beryllium oxide (I4/m, no. 87), +4.5% biaxial strain parallel to (001), zero out-of-plane strain
functional: HSE06 hybrid DFT
theoretical lowest direct band-gap energy E_dir: 7.653 eV
measured: unstrained BeO (P63mc): band gap = 10.59 eV (ground-state structure, not zinc-blende)

TlInZnSiTe₄ (I222, no. 23), +1.5% strain along the [100] axis, no transverse cell relaxation
functional: HISS
theoretical lowest direct band-gap energy E_dir: 0.742 eV
energy relative to the unstrained structure: 1.408 meV per atom
applied uniaxial stress (σ > 0 for tension): 0.967 GPa

Ga5AlN6 (P3m1)
functional: DD-r2SCANH
theoretical lowest direct band-gap energy E_dir: 4.050 eV

ordered Mg₀.₇₅Zn₀.₂₅Te (P4̄3m, no. 215), biaxial ε_∥ = +1.5%, (111) plane
functional: HSE06 hybrid DFT
theoretical lowest direct band-gap energy E_dir: 2.595 eV

GaAl2P2As (P3m1), +2% uniaxial strain along [11-20]
functional: AK13
theoretical lowest direct band-gap energy E_dir: 2.346 eV

scheelite yttrium niobate, +1.5% uniaxial strain parallel to [001]
functional: HSE06 hybrid DFT
theoretical lowest direct band-gap energy E_dir: 5.665 eV
measured: unstrained YNbO4 (monoclinic fergusonite, C2/c): band gap = 4.55 eV (powder, UV-vis diffuse reflectance)

Cs2LiScCl6 (Fm-3m)
functional: DD-RSH-CAM
theoretical lowest direct band-gap energy E_dir: 7.566 eV

cesium hexafluoroniobate (R3̄m, no. 166)
functional: DD-r2SCANH
theoretical lowest direct band-gap energy E_dir: 11.29 eV